Calculations on VW2C2N (space group Amm2) with r²SCAN yield a V/N of 10 Å³ per atom.
Calculations on GaZn2Au6Hf3 (space group No. 71) with HSEsol yield a V/N of 17 Å³ per atom.
With BEEF-vdW, we obtain for LaHf2Ni (space group P4/mmm) a V/N of 22 Å³ per atom.
Calculations on RhV (space group No. 221) with HSE06 yield a V/N of 14 Å³ per atom. In experiments on RhV (P4/mmm), the volume is 13.58 Å³/atom (diffraction).
Calculations on BaSrTa4O12 (space group P2/m) with HISS yield a V/N of 13 Å³ per atom.
With r2SCAN+SOC, we obtain for TlK2CsCl4 (space group No. 10) (+1.6% (001) biaxial strain) a V/N of 35 Å³ per atom.
Calculations on GaAuCa4 (space group No. 123) with r²SCAN yield a V/N of 30 Å³ per atom.
With PET-OMat-S (machine-learned potential), we obtain for Heusler GaCo2Fe (+0.8% (001) biaxial strain) a V/N of 12 Å³ per atom. Experiment gives unstrained GaCo2Fe (Fm-3m) a volume of 11.80 Å³/atom (diffraction).